Computed values

With HSE06+D3, we obtain for rock-salt NbC a cell volume per atom of 11 Å^3/atom. In the lab, it shows a volume of 11.16 Å³/atom (diffraction).
Calculations on orthorhombic I with r²SCAN-L yield a cell volume per atom of 44 Å^3/atom. Experiment gives I (Cmce) a volume of 41.15 Å³/atom (100 K, diffraction).
Calculations on tetragonal Rh2TiSn [I4/mmm, #139] with AM05 yield a cell volume per atom of 15 Å^3/atom.
Calculations on tetragonal ScCu2 [I4/mmm, #139] with RPBE yield a cell volume per atom of 16 Å^3/atom.
With PET-OMat (a learned potential that was trained on PBE), at its own relaxed structure and not DFT's, we obtain for orthorhombic Ni3B [Pnma, #62] a cell volume per atom of 9 Å^3/atom. As measured, Ni3B (Pnma) has a volume of 9.48 Å³/atom (293 K, diffraction).
With r2SCAN, we obtain for orthorhombic PrScO3 [Pnma, #62] a cell volume per atom of 13 Å^3/atom. In experiments on it, the volume is 13.01 Å³/atom (298 K, diffraction).
Calculations on CsBa2SnS4Cl [P21/c] with MS2 yield a cell volume per atom of 31 Å^3/atom. Experimentally, CsBa2SnS4Cl (P21/c) has a volume of 30.44 Å³/atom (153 K, diffraction).
Calculations on orthorhombic Rb2CuVS4 [Fddd, #70] with vdW-DF-cx yield a cell volume per atom of 26 Å^3/atom. Experiment gives it a volume of 26.55 Å³/atom (293 K, diffraction).
Calculations on ThSi2-type BaGe2 with revPBE yield a cell volume per atom of 30 Å^3/atom. In the lab, it shows a volume of 27.76 Å³/atom (diffraction).
Calculations on α-ThC2 with r2SCAN yield a cell volume per atom of 16 Å^3/atom. As measured, it has a volume of 14.69 Å³/atom (diffraction).
Calculations on monoclinic K2WO4 [C2/m, #12] with r²SCAN+D3 yield a cell volume per atom of 18 Å^3/atom. When K2WO4 (C2/m) is measured, the volume is 18.36 Å³/atom (diffraction).
Calculations on 3C-AlN with HSEsol yield a cell volume per atom of 10 Å^3/atom. In experiments on AlN (P63mc), the volume is 10.43 Å³/atom (diffraction).
With RPBE, we obtain for 1T-TiSe2 (remark: it relaxed far from the starting structure) a cell volume per atom of 31 Å^3/atom. As measured, it has a volume of 21.80 Å³/atom (diffraction).
Calculations on pyrite-type NiSe2 [Pa-3, #205] with r2SCAN yield a cell volume per atom of 18 Å^3/atom. When it is measured, the volume is 17.67 Å³/atom (diffraction).
Calculations on hexagonal Fe2BP3O12 [P63/m, #176] with optB88-vdW yield a cell volume per atom of 12 Å^3/atom. Experiment gives Fe2BP3O12 (P63/m) a volume of 11.49 Å³/atom (293 K, diffraction).
With r2SCAN, we obtain for defect chalcopyrite ZnGa2S4 a cell volume per atom of 21 Å^3/atom.
Calculations on rock-salt SmTe [Fm-3m] (4f electrons in the valence) with PBEsol yield a cell volume per atom of 32 Å^3/atom.
Calculations on NdScO3 [Pnma] with revTPSS yield a cell volume per atom of 13 Å^3/atom. In experiments on NdScO3 (Pnma), the volume is 12.91 Å³/atom (diffraction).
Calculations on trigonal ZrSeS [P3m1, #156] with optB88-vdW yield a cell volume per atom of 24 Å^3/atom.
With r²SCAN+D3, we obtain for alpha-BaZn2As2 a cell volume per atom of 23 Å^3/atom. Experiment gives it a volume of 23.19 Å³/atom (diffraction).
Calculations on rhombohedral Ca2N [R-3m, #166] with vdW-DF-cx yield a cell volume per atom of 23 Å^3/atom. In experiments on Ca2N (R-3m), the volume is 24.02 Å³/atom (298 K, diffraction).
Calculations on Tl2Hg3Se4 [C2/c] with revPBE (remark: it relaxed far from the starting structure) yield a cell volume per atom of 44 Å^3/atom. Measurements on Tl2Hg3Se4 (C2/c) find a volume of 27.26 Å³/atom (293 K, diffraction).
Calculations on LaSbS2Br2 [P21/c] with vdW-DF-cx yield a cell volume per atom of 27 Å^3/atom. When it is measured, the volume is 28.48 Å³/atom (diffraction).
With revPBE, we obtain for D022 VPt3 a cell volume per atom of 15 Å^3/atom. As measured, it has a volume of 14.58 Å³/atom (diffraction).
With MS2, we obtain for BiMn2O5 [Pbam] a cell volume per atom of 11 Å^3/atom. In the lab, BiMn2O5 (Pbam) shows a volume of 11.59 Å³/atom (diffraction).
With rVV10, we obtain for TiFe [Pm-3m] a cell volume per atom of 13 Å^3/atom. In the lab, it shows a volume of 13.18 Å³/atom (diffraction).
With r²SCAN0, we obtain for RbTiO(PO4) [Pna21] a cell volume per atom of 14 Å^3/atom. In the lab, RbTiO(PO4) (Pna21) shows a volume of 14.00 Å³/atom (diffraction).
With BLYP, we obtain for orthorhombic Sr4V2O4(Se2O5)(SeO3)4 [Fdd2, #43] (remark: it relaxed far from the starting structure) a cell volume per atom of 17 Å^3/atom. As measured, it has a volume of 14.90 Å³/atom (296 K, diffraction).
Calculations on Cs2CdSn3Se8 [P212121] with HSE06+D3 yield a cell volume per atom of 32 Å^3/atom. In experiments on Cs2CdSn3Se8 (P212121), the volume is 33.44 Å³/atom (293 K, diffraction).
Calculations on C14 CaMg2 with PET-MAD (a learned potential that was trained on r²SCAN), at its own relaxed structure and not DFT's yield a cell volume per atom of 29 Å^3/atom. Experiment gives it a volume of 28.62 Å³/atom (diffraction).
With HSE06+D3, we obtain for monoclinic BaAl4Se7 [Pc, #7] a cell volume per atom of 25 Å^3/atom. Experimentally, it has a volume of 25.32 Å³/atom (93 K, diffraction).
With r²SCAN+rVV10, we obtain for tetragonal TlSe [I4/mcm, #140] a cell volume per atom of 28 Å^3/atom. Experiment gives it a volume of 28.02 Å³/atom (diffraction).